Simulation summary

compound; space group; case; method; remark; result; expt.
SiO2; Cc, No. 9; -3% strain applied along the [100] axis; PBE+D3; -; theoretical minimum vertical band gap 5.814 eV; unstrained SiO2 (P42/mnm): optical gap 8.75 eV (single crystal, 290 K, optical absorption threshold)
RuCoSi4; P4/mmm, No. 123; -; PET-OMat-S (machine-learned potential); -; K_0 156 GPa; -
Cu2Ga2SSe3; C2, No. 5; -; PET-OMat-S (machine-learned potential); -; atomic volume 21.7 Å^3/atom; -
Al2SeS; P-3m1, No. 164; -; PBE+D3(BJ); -; enthalpy of formation -0.78 eV/atom; -
ZnGeN2; P-6m2, No. 187; pressure: 4 GPa; PBE+D3(BJ); -; theoretical band gap E_g 0.00 eV; ZnGeN2 (Pna21) at ambient pressure: band gap 3.3 eV (approximate value)
wurtzite HgTe; -; biaxially strained by -1.2% in the (11-20) plane; PBE; -; lowest q = 0 optical phonon frequency ν_opt (minus sign if imaginary) 18.57 cm^-1; -
GaAl3N4; P-4m2, No. 115; biaxially strained by -1.2% in the (110) plane; HSE06@PBE; -; theoretical minimum vertical band gap 4.587 eV; Al0.75Ga0.25N (alloy, wurtzite, P63mc): band gap 5.25 eV (film, 300 K, deep-UV photoluminescence)
CsRbBi2F8; P2/m; -; SevenNet-0+D3(BJ) (machine-learned potential); -; atomic volume 19.1 Å^3/atom; -
WMoSe2Te2; P3m1, No. 156; biaxially strained by +2.25% in the (0001) plane; LDA; -; directionally averaged hole effective mass (harmonic mean) 0.872 mₑ; -
Al2AsSb; R3m, No. 160; biaxially strained by -0.75% in the (0001) plane; PET-OMat-S (machine-learned potential); without LO-TO splitting; top zone-centre optical mode 351 cm^-1; -
BaSrNb2O6; Fm-3m, No. 225; -; PBE; -; "ν_VRH 0.286; v_L (polycrystal) 6.826 km/s; transverse elastic wave velocity in the polycrystal 3.734 km/s; elastic-constant Debye temperature T_D 518.2 K"; -
BaSrZr2O6; Fm-3m; -; PBEsol; -; atomic volume 14.4 Å^3/atom; -
SrCaHfMnO6; Pmmm, No. 47; -; PBE; doubtful: it includes the strain energy of another functional's geometry; enthalpy of formation -2.93 eV/atom; -
ThNi2Ge2; I4/mmm, No. 139; biaxially strained by -0.75% in the (001) plane; r²SCAN; -; "near-Fermi-level density of states (DOS, window half-width ≈ 0.2 eV) 0.562 states/eV per atom; strain energy per atom 1.340 meV/atom; mean in-plane stress (negative in compression) -1.744 GPa"; -
Hf3TiS8; -; two-dimensional structure, +1% equibiaxial in-plane strain; HSE06+D3(BJ); -; theoretical band gap E_g 1.55 eV; -
3C-SiC; F-43m; -; PBE; -; K_0 213 GPa; bulk modulus 225 GPa (zinc blende (3C, beta), quoted earlier experiment)
Fe3CoNi8; P2/m; -; PBEsol; -; net spin moment 1.27 μB/atom; -
Sr2HfNbO6; I4/m, No. 87; biaxially strained by -2.25% in the (100) plane; r²SCAN; -; theoretical band gap E_g 0.00 eV; -
GeSc2SeTe3; Imm2, No. 44; -; TPSS; doubtful: it includes the strain energy of another functional's geometry; enthalpy of formation -0.95 eV/atom; -
layered perovskite Sr2RuO4; I4/mmm, No. 139; biaxially strained by +1% in the (100) plane; PBE; -; atomic volume 14.0 Å^3/atom; unstrained Sr2RuO4 (I4/mmm): volume 13.55 Å³/atom (100 K, diffraction)
MgCr4O8; F-43m, No. 216; biaxially strained by +1% in the (001) plane; PBE; -; atomic volume 11.2 Å^3/atom; -
CaCd2AsBi; P3m1, No. 156; -; LDA; -; near-Fermi-level density of states (DOS, window half-width ≈ 0.2 eV) 0.044 states/eV per atom; -
Li2LaSn; Fm-3m; -; PBE; -; "single-crystal elastic constant C44 27.41 GPa; ν_VRH 0.226; v_L (polycrystal) 4.021 km/s; transverse elastic wave velocity in the polycrystal 2.392 km/s; elastic-constant Debye temperature T_D 282.7 K"; -
Zr2Nb2CrC5; R-3m; -; PBEsol; doubtful; atomic volume 11.1 Å^3/atom; -